Calculated properties

| compound | space group | case | theory | remark | result | measured |
|---|---|---|---|---|---|---|
| tetragonal CoPtCuAl6 | No. 99 | - | MACE-MPA-0 (machine-learned potential) | - | shear modulus (Hill average) 53.14 GPa; Young's modulus (Hill average) 139.0 GPa; elastic constant C11 220.5 GPa; elastic constant C12 45.64 GPa; elastic constant C13 79.57 GPa; elastic constant C33 242.3 GPa | - |
| tetragonal MnCo2Ni9 | No. 139 | I4/mmm-type order, 67% pairs of dissimilar atoms | MACE-MPA-0 (machine-learned potential) | - | shear modulus (Hill average) 102.6 GPa; Young's modulus (Hill average) 263.8 GPa; highest zone-centre vibration of the computed cell 283.0 cm⁻¹; energy relative to the P4/mmm order -0.831 meV/atom; Poisson's ratio (Hill average) 0.286; longitudinal speed of sound in a polycrystal 6.265 km/s | - |
| TlGeP | P3m1 | - | PET-OMat-S (machine-learned potential) | - | shear modulus (Hill average) 27.04 GPa; Young's modulus (Hill average) 67.94 GPa; elastic constant C11 84.87 GPa; elastic constant C12 27.57 GPa; elastic constant C13 22.37 GPa; elastic constant C33 104.8 GPa | - |
| CuGeSiP3 | Cm | Cm order with 57% unlike pairs | PET-MAD-S 1.6 (machine-learned potential) | - | shear modulus (Hill average) 42.10 GPa; Young's modulus (Hill average) 108.1 GPa; highest zone-centre vibration of the computed cell 488.8 cm⁻¹; energy relative to the Cm order with 71% unlike pairs 42.56 meV/atom; Poisson's ratio (Hill average) 0.283; longitudinal speed of sound in a polycrystal 6.022 km/s | - |
| orthorhombic Sr3As2 | No. 43 | - | PET-OMat-S (machine-learned potential) | - | shear modulus (Hill average) 12.18 GPa; Young's modulus (Hill average) 31.92 GPa; energy relative to the P-3m1 structure 65.34 meV/atom; Poisson's ratio (Hill average) 0.310; longitudinal speed of sound in a polycrystal 3.482 km/s; transverse speed of sound in a polycrystal 1.827 km/s | - |
| TaTiCoIn | P4mm | - | PET-OMat-S (machine-learned potential) | - | shear modulus (Hill average) 57.98 GPa; Young's modulus (Hill average) 151.8 GPa; elastic constant C11 223.3 GPa; elastic constant C12 96.09 GPa; elastic constant C13 83.02 GPa; elastic constant C33 221.5 GPa | - |
| orthorhombic Co7Ge | No. 25 | - | MACE-MPA-0 (machine-learned potential) | - | shear modulus (Hill average) 75.46 GPa; Young's modulus (Hill average) 199.6 GPa; Poisson's ratio (Hill average) 0.323; longitudinal speed of sound in a polycrystal 5.651 km/s; transverse speed of sound in a polycrystal 2.891 km/s; elastic Debye temperature 431.6 K | - |
| α′-Ag3In | No. 221 | - | PET-OMAD-S (machine-learned potential) | - | shear modulus (Hill average) 21.00 GPa; Young's modulus (Hill average) 58.64 GPa; elastic constant C11 108.6 GPa; elastic constant C12 86.50 GPa; elastic constant C44 32.20 GPa; Poisson's ratio (Hill average) 0.396 | Ag3In (alloy, P63/mmc): Young's modulus 82.3 GPa (303 K, nanoindentation) |
| Mg2NiCd | Fm-3m | on the lattice of Mg2NiCu | DFT (LDA) | doubtful | shear modulus (Hill average) 44.81 GPa; Young's modulus (Hill average) 122.5 GPa; Poisson's ratio (Hill average) 0.367 | - |
| trigonal Mn2Ni3Zn | No. 164 | - | PET-OMat-S (machine-learned potential) | - | shear modulus (Hill average) 38.90 GPa; Young's modulus (Hill average) 108.2 GPa; elastic constant C11 279.2 GPa; elastic constant C12 127.2 GPa; elastic constant C13 90.50 GPa; elastic constant C33 311.9 GPa | - |
| BeCdSiO4 | I-4 | on the lattice of BeCdGeO4 | DFT-r2SCAN | - | shear modulus (Hill average) 57.02 GPa; Young's modulus (Hill average) 142.6 GPa; elastic constant C11 191.8 GPa; elastic constant C12 65.08 GPa; elastic constant C13 67.49 GPa | - |
| tetragonal SiS2 | No. 137 | in the unit cell of GeS2 | DFT (LDA) | doubtful: a control may not isolate what it is meant to, or may not be quite as described | shear modulus (Hill average) 24.12 GPa; Young's modulus (Hill average) 58.60 GPa; elastic constant C11 158.7 GPa; elastic constant C12 -10.38 GPa; elastic constant C13 12.39 GPa; elastic constant C44 15.20 GPa | - |
| orthorhombic Zr3Pd2Cu | No. 65 | - | SevenNet-l3i5 (machine-learned potential) | doubtful: it relaxed to a cell whose proportions differ from the given one's by over 8% | shear modulus (Hill average) 19.25 GPa; Young's modulus (Hill average) 55.17 GPa; Poisson's ratio (Hill average) 0.433; longitudinal speed of sound in a polycrystal 4.440 km/s; transverse speed of sound in a polycrystal 1.528 km/s; elastic Debye temperature 195.7 K | - |
| Sr4Hf3RuO12 | P4/mmm | - | SevenNet-0 (machine-learned potential) | - | shear modulus (Hill average) 84.11 GPa; Young's modulus (Hill average) 215.1 GPa; elastic constant C11 309.2 GPa; elastic constant C12 86.19 GPa; elastic constant C13 88.07 GPa; elastic constant C33 316.1 GPa | - |
| cubic Ba2AlNbO6 | No. 225 | - | SevenNet-l3i5 (machine-learned potential) | - | shear modulus (Hill average) 86.70 GPa; Young's modulus (Hill average) 220.3 GPa; elastic constant C11 235.6 GPa; elastic constant C12 122.3 GPa; elastic constant C44 115.3 GPa; Poisson's ratio (Hill average) 0.271 | - |
| Ce2Co2TiGeH2 | P4mm | - | SevenNet-l3i5 (machine-learned potential) | - | shear modulus (Hill average) 22.95 GPa; Young's modulus (Hill average) 62.72 GPa; elastic constant C11 129.5 GPa; elastic constant C12 62.49 GPa; elastic constant C13 59.73 GPa; elastic constant C33 92.45 GPa | - |